crystal; space group; system; measured; method; cell volume per atom [Å³/atom]
orthorhombic FeNbO4; F222, #22; -; FeNbO4 (P2/c): volume 10.82 Å³/atom (diffraction); MACE-MPA-0 (machine-learned potential); 13
hexagonal MoPb2; P6_422, #181; uniaxially strained by -2.25% along [1-100]; -; EAM (force field); 25
hexagonal HfZrMo2N4; P-6m2, #187; +2% equibiaxial strain in (0001); -; PBE; 11
wurtzite MgTe; P6_3mc, #186; -; volume 32.42 Å³/atom (diffraction); MACE-MPA-0 (machine-learned potential); 34